DFT results

1. Cu₂HgS₃SeSn (space group Cm): optB86b-vdW volume per atom 22.3 A^3/atom
2. InS₃Sc (space group Cmc2₁): optB86b-vdW volume per atom 23.2 A^3/atom
3. Ni₂P₂YZr (space group P-3m1): DFT-r2SCAN volume per atom 15.8 A^3/atom
4. CaP₂Sr₂ (space group Cmc2₁): r2SCAN+rVV10 volume per atom 29.7 A^3/atom
5. Bi₂CaMg₂ (space group P-3m1): DFT-r2SCAN volume per atom 30.1 A^3/atom; vs expt.: volume = 29.57 Å³/atom (173 K, diffraction)
6. Au₄SbTl₂ (space group P-1): DFT-r2SCAN volume per atom 24.5 A^3/atom
7. Ge₄O₁₀Ti (space group P-1): DFT-r2SCAN volume per atom 9.5 A^3/atom
8. La3Cu2Sn7 (space group Cmmm): DFT-r2SCAN volume per atom 25.6 A^3/atom
9. CoMgO₂ (space group P2₁/m): r2SCAN+U volume per atom 9.5 A^3/atom
10. Nd₂O₄Sr (space group Fd-3m): DFT-r2SCAN volume per atom 18.7 A^3/atom
11. PbSc₂Te₄ (space group C2/m): DFT-r2SCAN volume per atom 33.0 A^3/atom
12. AcAg₂Mg₉ (space group I4₁/amd): DFT-r2SCAN volume per atom 23.1 A^3/atom
13. Sc3GaO6 (space group R-3), no spin: DFT-r2SCAN volume per atom 11.4 A^3/atom
14. 3R-gallium(II) selenide: HSE06+D3 volume per atom 23.7 A^3/atom; vs expt.: GaSe (P63/mmc): volume = 24.24 Å³/atom (diffraction)
15. CuIn₁₂Li₆ (space group R-3): r2SCAN+rVV10 volume per atom 21.0 A^3/atom
16. AgCa₂GaTe₄ (space group I-42m): r2SCAN+rVV10 volume per atom 36.6 A^3/atom